Compound	Space group	Functional	Remark	Result	experimental value
InSb2Se4Br	C2/m	DFT (r2SCAN)	-	lattice constant a 21.327 Å; b-axis length 4.020 Å; c-axis length 12.341 Å; β angle 119.34 degrees	a = 20.772, b = 4.002, c = 11.939 Å (293 K, X-ray diffraction, on the paper's own axes)
K3Cr2P3S12	#14	DFT (PBE)	it relaxed far from the starting structure	lattice constant a 10.049 Å; b-axis length 12.851 Å; c-axis length 19.589 Å; β angle 113.55 degrees	-
nickel orthoborate	#58	DFT (PBEsol)	-	lattice constant a 4.413 Å; b-axis length 5.365 Å; c-axis length 8.230 Å	a = 4.459, b = 5.396, c = 8.297 Å (diffraction, on the paper's own axes)
tungsten ditelluride	#31	r2SCAN0	-	lattice constant a 3.483 Å; b-axis length 6.276 Å; c-axis length 15.159 Å	a = 3.496, b = 6.282, c = 14.073 Å (orthorhombic Td, earlier experimental lattice parameter, on the paper's own axes)
NaYbS2	#166	r2SCAN+rVV10	-	lattice constant a 3.931 Å; c-axis length 19.370 Å	a = 3.901, c = 19.736 Å (diffraction)
LaSbS2Br2	#14	AM05	-	lattice constant a 8.711 Å; b-axis length 9.245 Å; c-axis length 17.652 Å; β angle 103.76 degrees	-
rutile manganese(II) fluoride	-	HSE06+D3	D3 may have made this false	lattice constant a 4.856 Å; c-axis length 3.296 Å	a = 4.87, c = 3.31 Å (tetragonal)
L21 Pd2MnSn	-	DFT (r2SCAN)	-	lattice constant a 6.390 Å	a = 6.383 Å (L2_1)
niobium pentafluoride	#12	DFT (r2SCAN)	-	lattice constant a 9.567 Å; b-axis length 14.411 Å; c-axis length 5.011 Å; β angle 97.88 degrees	a = 9.486, b = 14.297, c = 4.989 Å (single crystal, 100 K, single-crystal XRD, on the paper's own axes)
NaFeO2	Pna21	r2SCAN+rVV10	-	lattice constant a 5.638 Å; b-axis length 7.058 Å; c-axis length 5.339 Å	a = 5.672, b = 7.136, c = 5.377 Å (diffraction, on the paper's own axes)
AlB2-type titanium diboride	#191	vdW-DF2	-	lattice constant a 3.044 Å; c-axis length 3.303 Å	a = 3.025, c = 3.226 Å (X-ray powder diffraction)
Tl2TeBr6	#128	optB86b-vdW	-	lattice constant a 7.292 Å; c-axis length 11.065 Å	a = 7.468, c = 10.682 Å (diffraction)
praseodymium hexaboride	#221	r2SCAN+D3	-	lattice constant a 4.127 Å	a = 4.133 Å (CaB6 type, single crystal, X-ray diffraction)
delafossite copper gallium oxide	#166	BEEF-vdW	-	lattice constant a 3.037 Å; c-axis length 17.419 Å	a = 2.977, c = 17.171 Å (delafossite)
cadmium antimonide	#61	OFR2	-	lattice constant a 6.469 Å; b-axis length 8.228 Å; c-axis length 8.564 Å	a = 6.47 Å (300 K, on the paper's own axes)
indium(III) telluride	#44	DFT (r2SCAN)	-	lattice constant a 4.417 Å; b-axis length 13.321 Å; c-axis length 6.348 Å	-